Crystal  Symmetry  Method  Volume [Å3/atom]  observed
tetragonal bismuth orthoniobate  I41/a  DFT (r2SCAN)  13  BiNbO4 (P-1): volume = 13.55 Å³/atom (diffraction)